Simulation summary

We ran PBEsol on cadmium gallate (space group Imma, no. 74) (remark: doubtful) and found that its ⟨ε_∞⟩ is 4.944 and its directionally averaged long-wavelength refractive index is 2.224.
We ran PBE0+SOC on Cd5SSe3Te (space group R3m) (-1.2% uniaxial strain along [11-20]) and found that its calculated band gap is 1.10 eV.
We ran HSE06 on RbCdTlCl₆ (space group P312, no. 149) (on the lattice of CsCdTlCl6) and found that its avg. NN distance r_NN is 2.715 Å and its mean bond length between the Rb site and its 6 nearest neighbours is 3.499 Å.
We ran LDA on WRh₄ (space group I4/mmm, no. 139) and found that its mean atomic volume is 13.7 Å^3/atom.
We ran MACE-MPA-0 (machine-learned potential) on ordered Rb₀.₅Li₀.₅Br (space group Immm, no. 71) (at 1.5 GPa) and found that its mean atomic volume is 30.5 Å^3/atom. Experimentally, Rb0.5Li0.5Br (Cmcm) at ambient pressure has a volume of 31.56 Å³/atom (diffraction).
When CdSiN2 (space group I-42d) is calculated with TPSS, the E_f is -0.60 eV atom⁻¹.
When Ti₆ZnAs₂ (space group P-62m, no. 189) is calculated with PBEsol, the resistivity ρ at 300 K is 53.0 uOhm cm.
We ran MACE-MPA-0 (machine-learned potential) on RbNaMgO₂ (space group C2/c, no. 15) and found that its frequency of the lowest Γ-point optical mode (negative values denote imaginary frequencies) is 63.82 1/cm.
We ran HSE06 on Ta₃Ir₄Cu (space group Pmmm, no. 47) (remark: without LO-TO splitting) and found that its highest Γ-point phonon frequency is 199 1/cm.
We ran SevenNet-l3i5 (machine-learned potential) on KO₂Cl (space group Cmcm, no. 63) and found that its mean atomic volume is 19.5 Å^3/atom. Experimentally, it has a volume of 18.07 Å³/atom (293 K, diffraction).
We ran PBEsol on MoRh2Al (space group P4/mmm) and found that its mean atomic volume is 13.7 Å^3/atom.
When SrAuCuGe₂ (space group I-4m2, no. 119) (+1.5% biaxial strain in the (001) plane) is calculated with MS-B86bl, the density of states N(E) averaged over approximately E_F ± 0.2 eV is 0.317 states/eV per atom, the strain energy per atom is 2.907 meV per atom and the direction-averaged in-plane stress σ_ip (positive for tension) is 1.801 GPa.
When MgCrBr₆ (space group R-3, no. 148) is calculated with r2SCAN, the polycrystalline shear wave velocity is 1.914 km s⁻¹ and the Debye temperature derived from elastic moduli is 214.1 K.
We ran HSE06 on MgGe₂O₅ (space group Cmcm, no. 63) and found that its calculated band gap is 4.43 eV.
When magnesium telluride (space group R-3m, no. 166) (-1% uniaxial strain along [11-20]) is calculated with vdW-DF3-opt2, the calculated minimum direct energy gap is 2.154 eV. Experiment gives unstrained MgTe (zincblende, F-43m) a band gap of 3.4 eV (direct, low temperature).
When PtPd₂ (space group Cmcm, no. 63) (-4.5% uniaxial strain along [001]) is calculated with PET-OMat-S (machine-learned potential) (remark: without LO-TO splitting), the highest Γ-point phonon frequency is 210 1/cm.
When Fr2NbSeCl5 (space group I4mm) (-1.5% uniaxial strain along [001]) is calculated with PBEsol (remark: without LO-TO splitting), the highest Γ-point phonon frequency is 336 1/cm.
We ran HSE06 on Zr4ZnAg3In4 (space group Imm2) and found that its density of states N(E) averaged over approximately E_F ± 0.4 eV is 0.514 states/eV per atom and its formation energy referenced to the P63/mmc phases of ZrAgIn and ZrZnIn is 1.013 meV per atom.
When epsilon-Ti2N (space group P42/mnm) (+1.5% uniaxial strain along [110], other dimensions held) is calculated with r2SCAN, the avg. NN distance r_NN is 2.076 Å, the shortest Ti–X distance (X in the first shell) is 2.069 Å and the distance from Ti to its farthest first-shell neighbor is 2.105 Å.
When ordered Ge₀.₁₂₅Si₀.₈₇₅ (space group R3, no. 146) is calculated with r2SCAN, the B_0 is 89 GPa.
We ran MACE-MPA-0 (machine-learned potential) on Ru₃Ni₃Ge₂Si (space group P-62m, no. 189) (remark: without LO-TO splitting) and found that its highest Γ-point phonon frequency is 376 1/cm.
When β-cristobalite silica (space group I-42d, no. 122) is calculated with Tersoff (force field), the mean atomic volume is 15.9 Å^3/atom. When SiO2 (P3121) is measured, the volume is 12.56 Å³/atom (diffraction).
When FeCoSn₄ (space group I422, no. 97) is calculated with BLYP, the magnetic moment is 0.35 μB/atom.
We ran PET-MAD-S 1.6 (machine-learned potential) on InGa₅PBi₅ (space group P3m1, no. 156) and found that its Hill shear modulus is 22.62 GPa, its Hill-averaged Young's modulus is 57.83 GPa, its single-crystal elastic constant C11 is 73.36 GPa, its single-crystal elastic constant C12 is 30.28 GPa, its single-crystal elastic constant C13 is 23.50 GPa and its single-crystal elastic constant C33 is 90.12 GPa.